DFT results

When ordered Mg₀.₂Zn₀.₈S (Imm2) (ion: Mn2+) is calculated with a hybrid's calculation of manganese's light (HSE06 ΔSCF on r2SCAN+U's structure, scaled to measurement), the Mn²⁺ photoluminescence (PL) energy is 1.5 eV. When BeMgS₂ (I4̄2d) is calculated with hybrid DFT (HSE06), the magnetic moment is 0.00 Bohr magnetons per atom. When ordered NaBa₁.₅Ca₂.₅B₃N₆ (P2/m) is calculated with hybrid DFT (HSE06), the calculated lowest direct bandgap is 3.47 eV and the bandgap calculated with spin–orbit coupling (SOC) is 3.42 eV. When YRh2B2 (Fddd) is calculated with DFT (r2SCAN), the formation enthalpy is -0.76 eV atom⁻¹. When the (001) surface of CaSc2O (P4/nmm) is calculated with DFT (r2SCAN), the surface energy is 0.58 J m-2. We ran DFT (r2SCAN) on Bi3TiF13 (P63/mcm) and found that its magnetic moment is 0.00 Bohr magnetons per atom. When ordered TiRu₂Sn₀.₅Si₀.₅ (I4₁/amd) is calculated with r2SCAN+rVV10, the cell volume per atom is 14.2 Å3/atom. We ran HSE06+D3 on Au₄BiF₄₈P₇Sb₄ (P1) and found that its cell volume per atom is 16.5 Å3/atom.